Compound & Space group & lab value & Method & Lattice parameter a [Å] & Length of lattice vector c [Å] & ρ [g/cm^3] & ⟨d$_{NN}$⟩ [Å] & Minimum first-shell distance around Se [Å] & First-shell Se bond distance (max.) [Å] \\
\hline
lanthanum copper oxyselenide (LaCuOSe) & P4/nmm, No. 129 & a = 4.067, c = 8.797 Å (powder, X-ray diffraction) & PBEsol & 4.017 & 8.642 & 7.085 & 2.420 & 2.484 & 2.484 \\